| Crystal | Symmetry | Case | Functional | Remark | Result | measured |
|---|---|---|---|---|---|---|
| BaPtSb | No. 187 | - | PBEsol | - | resistivity times mean free path, ρλ (along c) 53.74 10⁻¹⁶ Ω m² | - |
| hexagonal RbMgF3 | No. 194 | (0001) biaxial strain, ε = -1.2% | PBEsol | - | volume 14 Å³/atom | - |
| Zn3Ag5 | No. 6 | - | PBEsol | - | density 9.785 g/cm³; mean distance to the nearest neighbour 2.710 Å; lattice constant a 6.471 Å; lattice constant b 2.863 Å; lattice constant c 6.740 Å; β of the conventional cell 92.06 ° | - |
| Sb2S3 | - | 2D form | TPSS | - | ionization energy 5.9 eV | - |
| Ni6Sn2BiSb | Pmm2 | - | WC | - | density of states within about 0.2 eV of the Fermi level 0.536 states/eV per atom | - |
| L10 MnPd | P4/mmm | - | LDA | not the ground state; doubtful | density of states within about 0.2 eV of the Fermi level 0.535 states/eV per atom | - |
| KLaSn2O6 | No. 123 | - | LAK | - | mean electron effective mass 0.26 m_e | - |
| Mg5ZnO6 | No. 65 | at 2.5 GPa | PBEsol | - | lattice constant a 4.201 Å; lattice constant b 12.60 Å; lattice constant c 4.200 Å; density 4.225 g/cm³; mean distance to the nearest neighbour 2.091 Å; shortest distance from Zn to its first shell of neighbours 2.100 Å | - |
| defect chalcopyrite CdAl2S4 | - | at 4 GPa | PBEsol | - | volume 20 Å³/atom | CdAl2S4 (I-4) at ambient pressure: volume 22.82 Å³/atom (diffraction) |
| ZrPbSi2Ge4 | No. 6 | - | LDA | - | density of states within about 0.4 eV of the Fermi level 0.403 states/eV per atom | - |
| AlBN2 | No. 156 | - | HSE06@PBE | - | computed band gap 5.3 eV | - |
| ordered GeS0.5Se1.5 | No. 5 | (100) biaxial strain, ε = +1% | PBE | - | energy relative to the unstrained cell 0.172 meV/atom; mean in-plane stress, positive in tension 0.147 GPa | - |
| CoCuSnBi | No. 156 | - | PET-OMat-S (machine-learned potential) | - | bulk modulus 80 GPa | - |
| AlIn2GaAs2P2 | No. 25 | - | PET-MAD-S 1.6 (machine-learned potential) | - | formation energy -0.5 eV/atom | - |
| ordered W0.5Mo0.5N | No. 25 | (010) biaxial strain, ε = +0.5% | LDA | - | lattice constant a 2.843 Å; lattice constant b 2.822 Å; lattice constant c 4.934 Å; density 12.91 g/cm³; mean distance to the nearest neighbour 2.152 Å; shortest distance from N to its first shell of neighbours 2.139 Å | - |
| CsBa2 | No. 194 | - | LDA | - | density 3.345 g/cm³; lattice constant c 13.51 Å | - |